Calculated properties

[PET-OMat-S (machine-learned potential)] 18H-SiC in P3m1: mean atomic volume = 10.5 Å³ per atom; vs expt.: SiC (27-layer polytype, R3m): volume = 10.34 Å³/atom (diffraction)